Calculated properties

When a (11-20)-oriented rhombohedral ZnCdSeTe surface (R3m, #160) (d_slab = 6.5 Å) is calculated with PBEsol, the calculated band gap is 1.5 eV.
We ran LDA on a sheet of ZrTe2 (P-3m1) (3 layers) and found that its work function is 5.2 eV.
When Te at the I position (Te_{I}) in rhombohedral CsICl2 (R-3m, #166) (substitution level 1/8) is calculated with MS2 (remark: doubtful: it includes the strain energy of another functional's geometry), the substitution energy is 1.2 eV.
When MnP-type PdGe is calculated with revPBE (remark: doubtful: it includes the strain energy of another functional's geometry), the energy of formation is -0.4 eV/atom.
We ran PBEsol on Cu substituting for Pt in Pt2Ga3 (P-3m1) (1 in 12) and found that its lattice constant a is 4.238 Å, its lattice constant c is 5.205 Å, its mean distance from the doped site to its 11 nearest neighbours is 2.680 Å and its change in volume per atom is -0.468 %.
We ran HSE06@PBE on a (110)-oriented zinc blende AlN surface (d_slab = 9.3 Å) and found that its ionization energy is 6.6 eV. In the lab, AlN (P63mc) shows an ionisation energy of 9.5 eV (air-exposed epitaxial film, unchanged after sputter and anneal, synchrotron ARUPS).
When a neutral Al vacancy defect (Vac_{Al}) (site 1 of 3) in monoclinic GaAl3Be2O8 (Pm, #6) (supercell of 42 atoms) is calculated with PBE, the net spin moment of the cell is 3 μB and the largest spin moment on one atom is 0.780 μB.
We ran WC on a (100)-oriented monoclinic MgSiO3 surface (C2/m, #12) (d_slab = 15.5 Å) and found that its ionization energy is 6.5 eV.
When the (11-20) surface of CuPt-ordered In2AsSb (R3m) (6.7 Å film) is calculated with RPBE, the surface energy is 0.3 J/m2.
We ran r²SCAN+rVV10 on As at the Te position (As_{Te}) (next to 3 W) in hexagonal ordered W0.5Mo0.5Te2 (P-6m2, #187) (substitution level 1/16) and found that its substitution energy is 0.6 eV.
We ran r²SCAN+rVV10 on InP and found that its calculated band gap is 0.9 eV. As measured, it has a band gap of 1.42 eV (Varshni fit to 0 K).
We ran PBE on a (100)-oriented tetragonal Ni2CaAs2 surface (I4/mmm, #139) (d_slab = 6.2 Å) and found that its surface energy is 1.0 J/m2.
We ran PBE on a (110)-oriented monoclinic GaK3P2 surface (C2/c, #15) (d_slab = 14.6 Å) and found that its electron affinity is 2.3 eV.
We ran PBEsol on a (001)-oriented orthorhombic Cs2Te surface (Pnma, #62) (d_slab = 11.4 Å) and found that its electron affinity is 1.3 eV. Experimentally, Cs2Te (Pnma) has an electron affinity of 0.2 eV (p-type).
When a neutral H interstitial in BC2As (Pmm2) (under +1% of biaxial strain in the (100) plane, 32-atom cell, from the pure elements) is calculated with PBE+D3(BJ) (remark: doubtful: it includes the strain energy of another functional's geometry), the defect formation energy is 0.1 eV.
When the (11-20) surface of TaNbP2 (P-6m2) (10.0 Å film) is calculated with PBE, the density of states within about 0.2 eV of the Fermi level is 0.527 states/eV per atom.
When trigonal TiSiC2 (P3m1, #156) is calculated with PBE (remark: without LO-TO splitting), the top optical phonon is 806 cm-1.
We ran r2SCAN on a nanosheet of α-GeSe (1-layer slab) and found that its ionization energy is 4.6 eV. Experimentally, GeSe (orthorhombic (GeS-type, Pnma)) has an ionisation energy of 5.47 eV (photoemission).
When a thin (010)-oriented layer of In2Pd (approximately 7 Å in thickness, {100}-oriented with respect to the parent tetragonal axes) is calculated with LDA (remark: doubtful), the density of states within about 0.2 eV of the Fermi level is 0.343 states/eV per atom.
We ran r²SCAN+SOC on a (001)-oriented orthorhombic Sn4Pt surface (Ccce, #68) (d_slab = 12.8 Å) (remark: doubtful: it includes the strain energy of another functional's geometry) and found that its surface energy is 0.6 J/m2.
We ran PBEsol on a (0001)-oriented rhombohedral Zr3C2 surface (R-3c, #167) (d_slab = 8.0 Å) and found that its density of states within about 0.4 eV of the Fermi level is 0.869 states/eV per atom.
We ran LDA on I substituting for S (next to 1 Pt and 2 Zr) in a sheet of ZrPtS2Se2 (12.5% I) (remark: doubtful: the moment doesn't fit the electron count, so bands are partly filled on this k-mesh) and found that its net spin moment of the cell is 0.517 μB and its largest spin moment on one atom is 0.081 μB.
When a (0001)-oriented δ-Al3Ni2 surface (P-3m1, #164) (d_slab = 9.8 Å) is calculated with EAM (force field), the surface energy is 1.4 J/m2.
When SnS2 (Fd-3m) is calculated with PBE0@PBE, the calculated smallest direct gap is 2.842 eV. Experiment gives SnS2 (CdI2 type (C6), P-3m1) a smallest direct gap of 2.88 eV (direct transition, optical absorption).